InGa₄P₃As₂ (space group R3m) by LDA → volume 21.9 Å³ per atom
RuPd (space group R3̄m) by PBE → volume 14.4 Å³ per atom
MnRuP₂ (space group P6̄m2), under 3 GPa by MACE-MPA-0 (machine-learned potential) → volume 12.8 Å³ per atom
Ga₇P₄As₃ (space group R3) by PET-MAD-S 1.6 (machine-learned potential) → volume 21.3 Å³ per atom
Cu₂CdZnO₄ (space group Pm) by SevenNet-l3i5 (machine-learned potential) → volume 13.1 Å³ per atom
ScCo4Si (space group P-6m2) by PBE → volume 13.0 Å³ per atom
LuTaO4 (space group P-4m2) by LDA → volume 10.6 Å³ per atom; vs experimental value: LuTaO4 (P2/c): volume = 11.92 Å³/atom (diffraction)
La3AgSiS7 (space group P63), -1% biaxial strain in the (0001) plane by PBE → volume 22.9 Å³ per atom; vs experimental value: unstrained La3AgSiS7 (P63): volume = 22.67 Å³/atom (293 K, diffraction)
GeBi₂Te₄ (space group I4̄m2) by LDA → volume 31.9 Å³ per atom; vs experimental value: GeBi2Te4 (R-3m): volume = 29.61 Å³/atom (diffraction)
ordered Sc₀.₅Al₀.₅N (space group R3̄m) by WC → volume 9.8 Å³ per atom
Cu2PbO2 (space group C2/c) by SevenNet-0 (machine-learned potential) → volume 15.5 Å³ per atom; vs experimental value: volume = 15.08 Å³/atom (diffraction)
MoCo2Al (space group P4/mmm) by SevenNet-l3i5 (machine-learned potential) → volume 12.5 Å³ per atom